With SevenNet-0 (machine-learned potential), we obtain for Zr₄Co₃NiGe₄ (zirconium cobalt nickel germanide) in I4̄2m an atomic volume of 15.9 Å³ per atom.
Calculations on Rb₂LiRhH₆ (rubidium lithium rhodium hydride) in P3̄m1 with DFT-r2SCAN yield an atomic volume of 15.1 Å³ per atom.
Calculations on AgCu2Al4 in Fmm2 with r²SCAN+D4 yield an atomic volume of 14.5 Å³ per atom.
With DFT-PBEsol, we obtain for alpha-hafnium metal an atomic volume of 21.7 Å³ per atom. As measured, Hf (P63/mmc) has a volume of 22.35 Å³/atom (diffraction).
Calculations on RbLiCdS₂ (rubidium lithium cadmium sulfide) in C2/m with PET-OMAD-S (machine-learned potential) yield an atomic volume of 25.2 Å³ per atom.
With MACE-MPA-0+D3(BJ) (machine-learned potential), we obtain for SnGeO3 in Cmcm an atomic volume of 13.3 Å³ per atom.
Calculations on Pt2AgB in P21/m with PET-OMat-S (machine-learned potential) yield an atomic volume of 14.1 Å³ per atom.
Calculations on ZrSiO₄ (zirconium orthosilicate) in Pmn2₁ with mBEEF yield an atomic volume of 11.1 Å³ per atom. When ZrSiO4 (I41/amd) is measured, the volume is 10.90 Å³/atom (diffraction).
Calculations on orthorhombic VIr with DFT-r2SCAN yield an atomic volume of 13.6 Å³ per atom. When it is measured, the volume is 13.67 Å³/atom (diffraction).
With DFT (LDA), we obtain for gamma′-gallium(II) selenide in R3̄m an atomic volume of 23.6 Å³ per atom. In the lab, GaSe (P63/mmc) shows a volume of 24.13 Å³/atom (diffraction).
With GAM, we obtain for HgZn₂Cd₂STe₄ in C2 an atomic volume of 33.0 Å³ per atom.
With DFT-HSE06, we obtain for TiNb₃Ni₄ intermetallic in I4mm an atomic volume of 14.0 Å³ per atom.
Calculations on RbHS (rubidium hydrogen sulfide) in P2₁/m with PET-MAD-S 1.6+D3(BJ) (machine-learned potential) yield an atomic volume of 25.4 Å³ per atom.
With DFT-HSE06, we obtain for Y₂OsNiSi₄ (yttrium osmium nickel silicide) in Pm an atomic volume of 17.0 Å³ per atom.
Calculations on GdCd₃ intermetallic in P6₃/mmc with DFT-r2SCAN yield an atomic volume of 23.7 Å³ per atom.
Calculations on Mg₂IrZn₂ intermetallic in C2/c with DFT-PBEsol yield an atomic volume of 15.4 Å³ per atom.
With DFT-r2SCAN, we obtain for La₃In₂Ga₂ intermetallic in C2/m an atomic volume of 28.9 Å³ per atom.
With PET-OMat-S (machine-learned potential), we obtain for Rh6Ni5Pt3 in Amm2 an atomic volume of 13.4 Å³ per atom.
With DFT-r2SCAN, we obtain for PdCu₂Al₃ intermetallic in P4/mmm an atomic volume of 13.4 Å³ per atom.
With DFT-PBEsol, we obtain for RbErO₂ (rubidium erbium oxide) in R3̄m an atomic volume of 16.4 Å³ per atom. When it is measured, the volume is 16.66 Å³/atom (diffraction).
Calculations on YScAuAg intermetallic in F4̄3m with PET-MAD-S 1.6 (machine-learned potential) yield an atomic volume of 21.7 Å³ per atom.
Calculations on scheelite-type scandium orthovanadate in I4₁/a with DFT-PBEsol yield an atomic volume of 10.3 Å³ per atom. When ScVO4 (I41/amd) is measured, the volume is 11.72 Å³/atom (diffraction).
Calculations on SrPd intermetallic in P2₁/m with DFT-r2SCAN yield an atomic volume of 27.3 Å³ per atom.
Calculations on ordered Co₂Si₀.₇₅Ge₀.₂₅ in Pm with DFT-r2SCAN (remark: doubtful) yield an atomic volume of 10.7 Å³ per atom.